Benchmark for KCo(HCO2)3 (P6322)

Volume. Calculations give 12.97 Å³/atom with r2SCAN+U. In the lab it is 12.82 Å³/atom (293 K, diffraction) and 12.77 Å³/atom (180 K, diffraction).